First-principles data

MnTe in P6_3/mmc by PBEsol (remark: not the ground state; doubtful) → net magnetic moment 1.8 μB/atom
FeRu in P4/nmm by MACE-MPA-0 (machine-learned potential) → shear modulus (Hill average) 123.8 GPa, Young's modulus (Hill average) 311.5 GPa, elastic constant C11 381.9 GPa, elastic constant C12 81.09 GPa, elastic constant C13 179.9 GPa, elastic constant C33 286.6 GPa
Ni3Ag3Sn2 in Pm, +1% biaxial strain in the (001) plane by PET-OMat-S (machine-learned potential) → volume 16 Å³/atom
GeSiC2 in P3m1, +1% biaxial strain in the (0001) plane by PBEsol → static dielectric constant 11
VTa2NbN4 in P3m1, at 6 GPa by PBE → density of states within about 0.2 eV of the Fermi level 0.344 states/eV per atom
hcp Pb in P6_3/mmc by PBE → density of states within about 0.2 eV of the Fermi level 0.569 states/eV per atom, mean Fermi velocity 11.14 10⁵ m/s, Drude plasma energy (mean over directions) 8.310 eV, Drude plasma energy (in the basal plane) 8.144 eV, Drude plasma energy (along c) 8.634 eV, resistivity times mean free path, ρλ (mean over directions) 9.067 10⁻¹⁶ Ω m²; vs experiment: Pb (Fm-3m): plasma energy 7.36 eV (from a Drude fit to permittivity), plasma energy 7.36 eV (Drude fit by eye to infrared optical constants)
monoclinic NiWO4, -3.6% uniaxial strain along [001] by mBJ → net magnetic moment 0.3 μB/atom
Ge3Si in P-4m2 by PET-OMat-S (machine-learned potential) → volume 23 Å³/atom
Al4NPAs2 in Pmm2 by HSE03 → calculated band gap 0.0 eV
Ba3PBi in P-6m2 by PBE+D3(BJ) (remark: doubtful: the gap is so narrow that the bands may be inverted) → mean electron effective mass 0.19 m_e
Zr2CN in P4mm by PBEsol → density of states within about 0.4 eV of the Fermi level 0.262 states/eV per atom
Ta2GeTe in Imm2, -1.5% biaxial strain in the (010) plane by PBEsol → volume 19 Å³/atom